First-principles data

formula; symmetry; case; method; remark; result; lab value
AuBr; P3₂21; -; HSE06+D3; -; "calculated smallest valence-to-conduction band separation at the same k-point 3.47 eV; crystallographic density D_x 8.08 g/cm³"; AuBr (tetragonal): density = 8.2 g/cm³ (298 K)
TiGe; Pnma; -; r2SCAN; -; formation enthalpy -0.63 eV/atom; -
Rb₄Sr₂ZrNbO₇N; P1; -; r2SCAN+rVV10; -; formation enthalpy -2.45 eV/atom; -
Ho₃Er₃Ta₄B₂₀; Cmmm; -; r2SCAN+rVV10; -; bulk modulus B 231 GPa; -
SeO₂; Pmc2₁; -; r2SCAN; -; magnetic moment per atom 0.00 μ_B/atom; -
BaHgTe₂(0 1 0); Pca2₁; -; r2SCAN+rVV10; -; ionisation energy 5.74 eV; -
Zr₃Si; P4₂/n; -; r2SCAN; -; "crystallographic density D_x 6.06 g/cm³; signed distance to the hull of all other phases (positive above) 24 meV per atom; cohesive energy of the solid 6.03 eV/atom; DOS(E_F) 1.02 per eV per atom"; -
Nb3Ir2B4; Immm; (010) surface; r2SCAN; -; γ_surf 2.73 J m⁻²; -
CaZr₃N₄; Pm3̄m; -; r2SCAN+rVV10; -; magnetic moment per atom 0.00 μ_B/atom; -
Zn₂BPN₄(1 2 3); I4̄; -; r2SCAN; may be polar; γ_surf 2.09 J m⁻²; -
Li₄Be₄Sb₃As; I4̄2m; -; r2SCAN; -; bulk modulus B 61 GPa; -
NiAl₆TiO₁₂; P1̄; -; r2SCAN; -; "rigidity modulus 133 GPa; elastic modulus (E) 338 GPa"; -
Ta₄Rh₃(213̄1); P6/mmm; -; r2SCAN; -; vacuum work function 4.28 eV; -
LaZrAs₂; R3̄m; -; r2SCAN; -; magnetic moment per atom 0.00 μ_B/atom; -
Ta₈W₁₁SnBi; P4mm; -; r2SCAN; -; formation enthalpy -0.06 eV/atom; -
LaSbS₃; P2₁/c; -; r2SCAN+rVV10; -; atomic volume 25.7 Å³/atom; -
LiCaCd(BF₄)F₄; I4̄m2; ion: Mn2+, site: Cd; r2SCAN+U, scaled to measurement; -; r²SCAN+U emission energy E_em of Mn²⁺ 2.41 eV; -
LaNi₂Zn₃; Pnma; -; r2SCAN; -; atomic volume 16.7 Å³/atom; -
Th₄ZrAgIn₂(2 1 0); I4/mcm; -; r2SCAN; -; γ_surf 1.17 J m⁻²; -
Cs₆PtGa₄S₁₀; C2/m; -; r2SCAN; -; magnetic moment per atom 0.00 μ_B/atom; -
Al₂GeSe₂; P3̄m1; -; HSE06+D3; -; "calculated smallest valence-to-conduction band separation at the same k-point 1.54 eV; calculated band gap with SOC 0.73 eV; crystallographic density D_x 4.00 g/cm³; signed distance to the hull of all other phases (positive above) 37 meV per atom"; -
SrNb₂O₆; P3̄1m; -; HSE06; -; calculated band gap 5.29 eV; SrNb2O6 (P21/c): band gap = 4.18 eV (powder, UV-vis diffuse reflectance absorption edge)
RbGaPo2; C2/c; -; r2SCAN; -; "crystallographic density D_x 5.81 g/cm³; signed distance to the hull of all other phases (positive above) -43 meV per atom; cohesive energy of the solid 2.65 eV/atom"; -
La2ON; P4/mmm; -; r2SCAN; -; magnetic moment per atom 0.00 μ_B/atom; -
CaMgCd₂S₄; Pc; -; r2SCAN+rVV10; -; magnetic moment per atom 0.00 μ_B/atom; -
CaMg₃Te₄; R3̄m; -; HSE06; -; "calculated smallest valence-to-conduction band separation at the same k-point 2.73 eV; calculated band gap with SOC 1.92 eV"; -
CaLu₂ZrS₆; C2/m; -; r2SCAN+rVV10; -; magnetic moment per atom 0.00 μ_B/atom; -
La₂ThHfO₇; Cmcm; -; r2SCAN+rVV10; -; formation enthalpy -3.90 eV/atom; -
Na₂Li₆Ti₁₂B₃₂Cl(0001); R3̄m; -; r2SCAN; -; γ_surf 0.18 J m⁻²; -
ZnBe3Se4; I-42m; As on Se's site; the study of a defect (r2SCAN, against HSE06's band edges, with one trapped carrier's self-interaction removed); -; defect formation energy at mid-gap under the most favorable growth conditions 0.47 eV; -
Cs₂Rh₃Se₄; Fmmm; -; r2SCAN; the magnetic order is undecided; magnetic moment per atom 0.00 μ_B/atom; -
Mg₂Zn; Fddd; slab: large; r2SCAN; +0.74 eV and +0.66 eV on other faces; hydrogen adsorption energy minus nitrogen adsorption energy with the r2SCAN meta-GGA functional 0.35 eV; -